Simulation summary

Formula  Symmetry  Case  Method  Remark  Result  measured
K14Fe2O9  P1  -  r2SCAN  -  maximum local spin moment 3.920 Bohr magnetons  -
WSeS  -  sheet  HSE06@PBE  -  theoretical E_gap 2.18 eV  -
MgZrRuIn  #99  uniaxially strained by -1.5% along [110]  PBEsol  -  mean atomic volume 18.7 A^3/atom  -
HfZrS2Se2  -  sheet, biaxial in-plane strain ε = -1.5%  PBE  -  theoretical lowest direct band-gap energy E_dir 0.575 eV  -
LiC  Immm  -2.4% biaxial strain in the (001) plane  CHGNet 0.3.0+D3(BJ) (machine-learned potential)  -  E_strain 4.144 meV/atom; average in-plane stress (σxx + σyy)/2 (tensile > 0) -2.139 GPa  -
ordered Hf0.25Zr0.75O2  #121  12 GPa  PBE  -  hole effective mass mh* harmonically averaged over directions 1.060 m0  -
NaBiS2  #141  +3% (001) biaxial strain, out-of-plane dimension fixed  PBE  -  theoretical lowest direct band-gap energy E_dir 1.037 eV  NaBiS2 (alloy, Fm-3m): band gap 1.4 eV (nanostructure, optical absorption)
SnGeSi2O8  #47  -  MACE-MPA-0 (machine-learned potential)  -  Hill-averaged shear modulus GH 132.3 GPa; Young's modulus E in the Hill approximation 330.9 GPa  -
MgZnBr4  Cmmm  -  PBE  -  theoretical E_gap 2.16 eV  -
Bi2O2Se  #139  under biaxial strain of +2.4% in the (110) plane  PET-OMAD-S (machine-learned potential)  without LO-TO splitting  highest optical phonon frequency at Γ 427 1/cm  -
MnZnSe2  #12  +2% (001) biaxial strain, out-of-plane dimension fixed  LDA  -  maximum local spin moment 4.491 Bohr magnetons  -
ordered In0.25Al0.75Sb  #25  under biaxial strain of -2.25% in the (100) plane  PBE+D3(BJ)  -  theoretical lowest direct band-gap energy E_dir 0.789 eV  -
MoTe4Br  -  sheet, uniaxially strained in-plane by -1%, normal to a shortest lattice vector  PBEsol  without LO-TO splitting  highest optical phonon frequency at Γ 287 1/cm  -
willemite-II Si3N4  #220  -  r2SCAN  -  theoretical E_gap 4.70 eV  Si3N4 (amorphous): band gap 5.0 eV (approximate value)
NaMgP  P63mc  +0.75% biaxial strain in the (0001) plane  LDA  -  theoretical E_gap 0.87 eV  -
Mg3As2  #224  -  r2SCAN+D3(BJ)  -  lowest ω_opt(Γ) (< 0 if imaginary) -30.93 1/cm; mean electronic dielectric constant ε∞ 7.840; n_avg (long-wavelength limit, mean over directions) 2.800; double refraction (ne − no) 0.000  -